First-principles data

r2SCAN run on InGaN2 in Cc, #9, neutral copper at an interstitial site, 32-atom simulation cell finished: calculated largest Eg near the Fermi energy = 0.787 eV, calculated energy gap between occupied and unoccupied states = 0.000 eV [observed: In0.5Ga0.5N (alloy, wurtzite, P63mc): band gap 1.75 eV (film, 295 K, optical absorption)]
r2SCAN run on Sc6S5 in C2/m, #12 finished: Debye temperature from elastic constants = 485.8 K
r2SCAN run on Ca2Mg3La in P4/mmm, #123, strontium replacing lanthanum, 1 of 4 replaced finished: substitution energy E_sub = 0.16 eV
r2SCAN+D3(BJ)-ATM run on selenium in Pm-3m, #221, (111) facet, film thickness 12.9 Å (remark: doubtful) finished: average DOS within approximately ±0.2 eV of the Fermi level = 0.440 states/eV per atom
HSE06 run on Pt4Ni3Ga in I4/mmm, #139, (100) facet, film thickness 5.8 Å (remark: doubtful: the cells may be in different spin or electronic states, so their differences needn't come from the stated change) finished: magnetization M = 0.57 μ_B/atom
BEEF-vdW run on CdVO3 in Pnma, #62, (100) facet, film thickness 21.4 Å finished: magnetization M = 0.20 μ_B/atom
MS-B86bl run on NbBC in P-6m2 (remark: doubtful: the cell and its end members may not have kept one structure) finished: formation energy referenced to the P63/mmc phases of NbB2 and NbC2 = -253.7 meV/atom
WC run on Zr6RuSi2 in P-62m finished: average DOS within approximately ±0.4 eV of the Fermi level = 1.009 states/eV per atom
r2SCAN run on Y5HfP6 in C2/m, #12, (010) facet, film thickness 17.6 Å finished: E_vac − EF = 3.16 eV
AM05 run on Ti10AuSb5 in C2, #5 finished: average DOS within approximately ±0.4 eV of the Fermi level = 0.973 states/eV per atom
PBEsol run on Heusler MnFe2Ge, (110) facet, film thickness 7.9 Å (remark: doubtful) finished: avg. NN distance rNN = 2.385 Å, separation of the film's two opposite outermost atomic planes = 6.280 Å, separation of the closest pair of atoms = 2.329 Å
HISS run on ScMnRuSi2 in I-4m2, neutral Mn-on-Sc antisite, 25-atom cell finished: average DOS within approximately ±0.4 eV of the Fermi level = 0.294 states/eV per atom, spin polarization P close to the Fermi level = -2.67 %, net spin magnetisation per cell = 19.77 μB, largest single-site spin moment (m_max) = 4.542 μB
PBEsol run on Ga2B5N6As in Cm, #8, neutral nitrogen monovacancy (site 4 of 6), 42-atom simulation cell finished: average DOS within approximately ±0.4 eV of the Fermi level = 0.105 states/eV per atom
HSE06 run on Mg2Cd3HgS6 in Cm finished: a = 15.16 Å, lattice parameter b = 4.126 Å, lattice parameter c = 9.771 Å
r2SCAN run on MgSn4Se5 in C2/m, Ge substituting for Sn (site 2 of 2), 1 in 12 (remark: doubtful: a reported test of magnetic order or of stability may not show what is said of it) finished: substitution energy E_sub = 0.55 eV
BEEF-vdW run on Ti3AlC2 in P63/mmc, Pb substituting for Ti (6-fold site), 1 in 24 finished: average DOS within approximately ±0.4 eV of the Fermi level = 0.320 states/eV per atom
r2SCAN+D4 run on CsRbLa2O4 in P-6m2, #187, (11-20) facet, film thickness 9.3 Å finished: calculated VBM–CBM gap = 2.12 eV
PBEsol run on InAl3As3Sb in R3m, #160 finished: conduction-band effective mass = 0.06 m_e
HSE06 run on Ag2In2Sn in P4/mbm (remark: doubtful) finished: average DOS within approximately ±0.2 eV of the Fermi level = 0.377 states/eV per atom
mTASK run on Al5P3AsSb in R3m, #160, (11-20) facet, film thickness 8.0 Å finished: E_vac − E_VBM = 5.39 eV
HSE06 run on GaAl2P2Sb in Cm, (010) surface, 6.0 Å film finished: calculated minimum direct band gap = 1.038 eV
HSE06 run on PuO2 in Fm-3m, neutral O vacancy, 24-atom cell (remark: doubtful) finished: spin polarization P close to the Fermi level = 100 %
HSE06 run on NbIr, film with its surfaces parallel to the (001) planes, thickness ≈ 10 Å, Hf substituted for the outermost Nb finished: average DOS within approximately ±0.2 eV of the Fermi level = 0.484 states/eV per atom
PET-OMAD-S (machine-learned potential) run on Na2Li2CaBi2 in R-3m, #166 finished: elastic stiffness coefficient c44 = 16.73 GPa, ν (Hill average) = 0.191